Simulation summary

crystal	space group	theory	remark	result	observed
Au2SiSrZn	I-4m2, no. 119	r2SCAN	-	absorption of a small sphere in water (400 to 700 nm) 15 μm²/μm³; absorption of a small sphere in water (700 to 1350 nm) 5.1 μm²/μm³	-
LiO2Ru	Pnnm, no. 58	r2SCAN	-	resistivity times mean free path along worst axis 25.1 ×10⁻¹⁶ Ω m²; spin polarisation of current 3 %	-
MnNi3Se6	R3, no. 146	r2SCAN	-	nearest neighbours (Ni–Se) 2.42 Å; nearest neighbours (Mn–Se) 2.50 Å	-
C2HoKO6	C2/c, no. 15	r2SCAN	-	distance to the next valence band 0.39 eV	-
ORbSe2U	P2_1/m, no. 11	r²SCAN+rVV10	-	mean electron mass 23.00 electron masses	-
K2Ni2O6Te	C2/m, no. 12	r²SCAN+U	-	energy above hull 0.0 meV/atom; density 4.67 g/cm³; formation energy with spin-orbit coupling -1.523 eV/atom	-
MgFe2(PO4)2(OH)2·8H2O	P-1	r²SCAN+U	-	net moment 0.00 μB per atom	-
Fe5NiO24P6	P1, no. 1	r²SCAN+U	-	mean Bader charge (Ni) 1.63 e; mean Bader charge (Fe) 2.05 e; mean Bader charge (P) 3.90 e; mean Bader charge (O) -1.47 e	-
Rb4BaSi3O9	Ama2	r2SCAN	-	field gradient Vzz (Ba) -6.53 ×10²¹ V/m²; field gradient's asymmetry (Ba) 0.28; quadrupole coupling size (Ba) 37.3 MHz; highest NQR line (Ba) 18.9 MHz	-
CoRhTa2	P4/mmm, no. 123	r2SCAN	-	net moment 0.00 μB per atom	-
WN2	P6422	r2SCAN	-	electron density of states mass 0.30 m_e; effective density of conduction states at 300 K 4.2e+18 per cm³; distance to the next conduction band 1.27 eV; hole mass 0.89 m_e; hole density of states mass 2.0 m_e; effective density of valence states at 300 K 6.8e+19 per cm³	-
AsBaGa	C2/m, no. 12	r²SCAN+rVV10	-	wavelength (dip in reflectance) 660 nm; reflectance (dip in reflectance) 34 %	-
Ag5In4	P-1	r2SCAN	-	unscreened plasma energy of free electrons 7.52 eV; least unscreened plasma energy over polarisations 6.65 eV; lowest plasmon 9.55 eV; plasmonic quality −ε1/ε2 at 633 nm 1.5; sunlight absorbed by an opaque piece 17 %; daylight through a 10 nm film 24 %	-
CaSc2Y	P4mm, no. 99	r2SCAN	-	absorption of a small sphere in water (400 to 700 nm) 28 μm²/μm³; absorption of a small sphere in water (700 to 1350 nm) 5.4 μm²/μm³	-
Zr6CrSb2	P-62m	r2SCAN	-	theoretical band gap with spin-orbit coupling 0.00 eV	-
lanthanum monoxide	I-43m, no. 217	r²SCAN+rVV10	metallic, and in good metals electrons carry most of the heat	bulk over shear modulus 3.17; longitudinal sound speed 4.70 km/s; transverse sound speed 2.22 km/s; mean sound speed 2.49 km/s; Debye temperature 251 K; minimum lattice thermal conductivity 0.58 W/(m K)	LaO (Fm-3m): Debye temperature = 305 K (polycrystal, calorimetric, normal-state heat capacity)
tetragonal CuZr2	-	r2SCAN	-	elastic constant (C11) 186 GPa; elastic constant (C12) 65.3 GPa; elastic constant (C13) 92.5 GPa; elastic constant (C33) 155 GPa; elastic constant (C44) 64.2 GPa; elastic constant (C66) 32.8 GPa	-
CoPtCl6	C2/c	r²SCAN+U+rVV10	-	energy of formation -0.80 eV per atom	-
Al3Cu3Ti2	Pmmm, no. 47	r2SCAN	-	colour CIELAB (L*) 73; colour CIELAB (a*) 0.00; colour CIELAB (b*) 1; colour CIELAB (C*) 1	-
Mg2Ag2Zn3	C2/m	r2SCAN	-	elastic constant (C11) 76.3 GPa; elastic constant (C12) 43.3 GPa; elastic constant (C13) 62.3 GPa; elastic constant (C22) 127 GPa; elastic constant (C23) 63.3 GPa; elastic constant (C33) 124 GPa	-
C29H33BNO2P	P1, no. 1	r²SCAN+rVV10	-	shear modulus 3.4 GPa; Young's modulus 9.3 GPa; Poisson ratio 0.36; density 1.26 g/cm³; hydrostatic bulk modulus 10.8 GPa; universal anisotropy index 3.3	-
CsO6RhTe	P312, no. 149	r2SCAN	-	volume 17.7 Å³ per atom	-
Ag4Ge2La3Sn2	Immm, no. 71	r2SCAN	-	reflectance (450 nm) 50 %; reflectance (550 nm) 49 %; reflectance (633 nm) 49 %; reflectance (650 nm) 50 %	-
C30H38N6O2	P-1, no. 2	r²SCAN + SOC	-	r2SCAN gap with the coupling 1.19 eV	-
BaGaIn	P4/nmm, no. 129	r2SCAN	-	field gradient Vzz (Ba) 1.23 ×10²¹ V/m²; field gradient's asymmetry (Ba) 0.00; quadrupole coupling size (Ba) 7.04 MHz; highest NQR line (Ba) 3.52 MHz; field gradient Vzz (In) -9.74 ×10²¹ V/m²; field gradient's asymmetry (In) 0.00	-
chondrodite (F2Mg5O8Si2)	-	HSE06	-	theoretical band gap 7.02 eV	-
C18H8N4Se2Te2	P-1	r²SCAN+rVV10	-	energy of formation 0.33 eV per atom	-
ClF5Rb2Tc	I4mm, no. 107	r2SCAN	-	nearest neighbours (Tc–F) 1.94 Å; nearest neighbours (Tc–Cl) 2.35 Å; nearest neighbours (Rb–F) 3.11 Å	-
Pd8Pt4Y	I4/mmm, no. 139	r2SCAN	-	absorption of a small sphere in water (400 to 700 nm) 15 μm²/μm³; absorption of a small sphere in water (700 to 1350 nm) 3.5 μm²/μm³	-
AlCa2Na5O16P4	Cc, no. 9	r2SCAN	-	field gradient Vzz (Al) -1.28 ×10²¹ V/m²; field gradient's asymmetry (Al) 0.16; quadrupole coupling size (Al) 4.53 MHz; highest NQR line (Al) 1.35 MHz	-
C12H18ClNO2	P2_1, no. 4	r²SCAN+rVV10	-	mean Bader charge (C) 0.18 e; mean Bader charge (H) 0.12 e; mean Bader charge (O) -1.19 e; mean Bader charge (N) -1.16 e; mean Bader charge (Cl) -0.75 e	-
CuLi2RbSe2	I4/mmm, no. 139	r²SCAN+rVV10	-	energy of formation -1.06 eV per atom	-